According to r2SCAN+D3(BJ), Hf₂STe₃ in C2/m, #12 ((100) in-plane biaxial strain of +3%) has a lattice parameter a of 17.51 Å, a b lattice parameter of 3.998 Å, a lattice parameter c of 13.78 Å, a crystallographic density Dx of 6.804 g/cc, a mean distance to the closest neighbouring atom of 2.712 Å and a shortest bond length from Hf to its first coordination sphere of 2.537 Å.

According to DD-r2SCANH, RbTiPO5 in Pna21 (at 5 GPa) has a calculated Eg (direct) of 6.072 eV. When RbTiPO5 (Pna21) at ambient pressure is measured, the optical gap is 3.44 eV (along a, polarized transmission).

According to HSE06, wurtzite beryllium monoxide in P6₃mc, #186 (under uniaxial strain of -3.6% in the [1-100] direction) has an average transverse strain of 0.744 %.

According to r2SCAN, FeRu₃Al₁₂ in Amm2, #38 ((001) in-plane biaxial strain of -2.25%) has a maximum distance from Al to its first-shell neighbors of 2.542 Å and an out-of-plane strain ε⊥ for the (001) orientation of 1.350 %.

According to PET-OMat-S (machine-learned potential), ZrPd2Sb in P63/mmc has a lowest ω_opt(Γ) (< 0 if imaginary) of 55.45 1/cm.

According to BEEF-vdW, orthorhombic YbFO (remark: 4f moments left out) has a magnetic moment of 0.52 μ_B/atom. Measurements on it find a saturation moment per atom of 0.009 μB (orthoferrite, in a saturating field, weak ferromagnetic moment of canted antiferromagnet).

At the r2SCAN level, Zr₂V₄TaMoGe₄ in I4mm, #107 shows an E_form of -0.53 eV/atom.

According to vdW-DF2, C₂H₄N₂S₂ in P2₁/c, #14 (at 3 GPa) has a volume of 11.3 Å^3/atom.

At the HSE06 level, RaCrS₂ in P4/nmm, #129 (spins antiparallel between neighbouring (100) planes) (remark: doubtful: it includes the strain energy of another functional's geometry) shows an E − E(FM start) of -14.13 meV per Cr atom.

According to r2SCAN, Pd₃InSnBi in R3, #146 has an E_form of -0.30 eV/atom.

According to PET-MAD-S 1.6 (machine-learned potential), Ir₄In₃Pb₃ in P2/m, #10 has a volume of 20.6 Å^3/atom.

According to RPA@r2SCAN, Nb₂Ni₃Si₄ in P-3m1, #164 has an E_form of -0.18 eV/atom.